{"compound": "RuCoNiSi6", "space_group": "Imm2, No. 44", "method": "PET-OMat-S (machine-learned potential)", "shear modulus (Hill average) [GPa]": 43.59, "Young's modulus (Hill average) [GPa]": 120.1}
{"compound": "B1 BaSe", "system": "P = 1.5 GPa", "method": "GGA-PBEsol", "lattice constant a [Å]": 6.475, "density [g/cm³]": 5.292, "mean distance to the nearest neighbour [Å]": 3.238, "shortest distance from Se to its first shell of neighbours [Å]": 3.238, "longest distance from Se to its first shell of neighbours [Å]": 3.238, "change in volume [%]": -3.377, "measured": "BaSe (B1, Fm-3m) at ambient pressure: density 5.02 g/cm³; BaSe (rock-salt, Fm-3m) at ambient pressure: a = 6.62 Å"}
{"compound": "GeSi3O8", "space_group": "Fmm2, No. 42", "system": "P = 12 GPa", "method": "HSE06@PBE", "theoretical smallest direct gap [eV]": 6.859}
{"compound": "ScAl3O6", "space_group": "Cm, No. 8", "system": "biaxial ε_∥ = +1%, (100) plane", "method": "GGA-PBEsol", "theoretical smallest direct gap [eV]": 4.356}
{"compound": "Ti3Pt3GeSi2", "space_group": "P-6, No. 174", "method": "GGA-PBE", "remark": "doubtful: it includes the strain energy of another functional's geometry", "formation energy [eV per atom]": -0.87}
{"compound": "WN2", "space_group": "Fd-3m", "system": "+1.5% uniaxial strain along [001]", "method": "GGA-PBEsol", "mean electron effective mass [electron masses]": 0.14}
{"compound": "Li3Fe3NbO8", "space_group": "R-3m, No. 166", "method": "PBE+U", "largest spin moment on one atom [μB]": 4.041, "density of states within about 0.4 eV of the Fermi level [states/eV per atom]": 0.232, "spin polarisation near the Fermi level [%]": -100}
{"compound": "WMoSe4", "space_group": "Pmmn", "system": "+0.5% uniaxial strain along [010]", "method": "HSE06+D3(BJ)-ATM", "theoretical band gap [eV]": 1.30, "measured": "Mo0.5W0.5Se2 (monolayer, P63/mmc): optical gap 1.57 eV (monolayer, 300 K, photoluminescence)"}
{"compound": "Cr2VAs2I2", "space_group": "C2/m, No. 12", "system": "[001] axis strained uniaxially by +2.4%", "method": "GGA-PBEsol", "remark": "doubtful", "density of states within about 0.2 eV of the Fermi level [states/eV per atom]": 0.346, "spin polarisation near the Fermi level [%]": 50.61}
{"compound": "BiIn2GaO6", "space_group": "R3, No. 146", "method": "GGA-PBE", "remark": "without LO-TO splitting", "highest zone-center phonon frequency [cm⁻¹]": 576}
{"compound": "cubic perovskite BaZrO3", "system": "P = 4 GPa", "method": "GGA-PBEsol", "remark": "without LO-TO splitting", "highest zone-center phonon frequency [cm⁻¹]": 534, "measured": "BaZrO3 (cubic perovskite, Pm-3m) at ambient pressure: highest zone-centre phonon 516 cm⁻¹ (single crystal, infrared reflectivity with Kramers-Kronig analysis)"}
{"compound": "Si2CGe", "space_group": "Cm", "method": "r²SCAN", "lattice constant a [Å]": 11.44, "lattice constant b [Å]": 3.435, "lattice constant c [Å]": 6.163, "density [g/cm³]": 3.919, "mean distance to the nearest neighbour [Å]": 2.028, "β of the conventional cell [°]": 99.68}
{"compound": "Fe2CoNi", "space_group": "Pmmm, No. 47", "system": "[010] axis strained uniaxially by -0.5%", "method": "GGA-PBEsol", "density of states within about 0.2 eV of the Fermi level [states/eV per atom]": 1.095, "mean Fermi velocity [10⁵ m/s]": 2.797, "spin polarisation near the Fermi level [%]": -39.65, "largest spin moment on one atom [μB]": 2.504}
{"compound": "PtBi2", "space_group": "P31m, No. 157", "system": "biaxially strained by +2.4% in the (0001) plane, cell otherwise fixed", "method": "GGA-PBE", "density of states within about 0.2 eV of the Fermi level [states/eV per atom]": 0.464, "mean in-plane stress, positive in tension [GPa]": 2.478}
{"compound": "Ge3Si3N8", "space_group": "Pm, No. 6", "system": "biaxial ε_∥ = -2%, (010) plane", "method": "PBE+D3", "mean electron effective mass [electron masses]": 0.49}
{"compound": "CaMgAsBr", "space_group": "Pmm2", "method": "GW (G₀W₀@LDA)", "theoretical smallest direct gap [eV]": 2.027}